Nb<sub>5</sub>W<sub>3</sub> intermetallic (No. 123)
functional: DFT (r2SCAN)
mean atomic volume: 17 Å^3/atom

magnesium zinc selenide (MgZn<sub>2</sub>Se<sub>3</sub>) (No. 36)
functional: hybrid DFT (HSE06)
calculated lowest direct band-gap energy E<sub>dir</sub>: 2.874 eV

Pt<sub>2</sub>AuAl intermetallic (No. 123)
functional: DFT (PBEsol)
mean atomic volume: 15 Å^3/atom

CdSnSSe (R-3m)
functional: PET-MAD-S 1.6 (machine-learned potential)
formation energy: -0.5 eV atom⁻¹

C<sub>4</sub>Si<sub>3</sub>Ti (No. 160), at 4 GPa
functional: PBEsol+DMFT
largest local d moment surviving at long times in the paramagnet: 0.000 μ_B
max. d-shell μ<sub>inst</sub>: 1.468 μ_B

ilmenite-type zinc metastannate, +2.4% uniaxial strain along [0001]
functional: hybrid DFT (HSE06)
calculated lowest direct band-gap energy E<sub>dir</sub>: 3.426 eV
strain energy E<sub>s</sub>: 3.758 meV/atom
tension-positive uniaxial stress: 4.409 GPa
experiment: unstrained ZnSnO3 (R-3): optical gap 3.7 eV (at an unstated temperature, by optical absorption)

zinc metatitanate (No. 36), +1.5% uniaxial strain along [010]
functional: rigid-ion Morse (force field)
remark: doubtful: it relaxed to a cell whose proportions differ from the given one's by over 8%
mean atomic volume: 10 Å^3/atom

magnesium manganese mercury sulfide (Mg<sub>3</sub>Mn<sub>2</sub>HgS<sub>6</sub>) (No. 156)
functional: PET-OMat-S (machine-learned potential)
remark: not the ground state
Hill-averaged shear modulus G<sub>H</sub>: 17.44 GPa
aggregate Young's modulus Y (VRH): 47.38 GPa
stiffness matrix element C11: 81.32 GPa
stiffness matrix element C12: 47.06 GPa
stiffness matrix element C13: 41.07 GPa
stiffness matrix element C33: 80.56 GPa

PdNiP (P-62m)
functional: SCAN+rVV10
mean atomic volume: 12 Å^3/atom

ZrTiPd (P4/mmm)
functional: DFT (r2SCAN)
density of states within about 0.2 eV of the Fermi energy: 0.687 states/eV per atom
free-carrier plasma energy averaged over all directions: 3.819 eV
free-carrier plasma energy in the ab plane: 4.088 eV
intraband plasma frequency ω<sub>p</sub> (E ∥ c): 3.216 eV
direction-averaged ρλ: 14.05 10⁻¹⁶ Ω m²
in-plane ρλ product: 12.26 10⁻¹⁶ Ω m²

Y3Ga (Pm-3m)
functional: DFT (PBEsol)
mean atomic volume: 25 Å^3/atom

magnesium tungsten silicide (MgW<sub>2</sub>Si<sub>2</sub>) (No. 127)
functional: LDA (VWN)
calculated E<sub>gap</sub>: 0.0 eV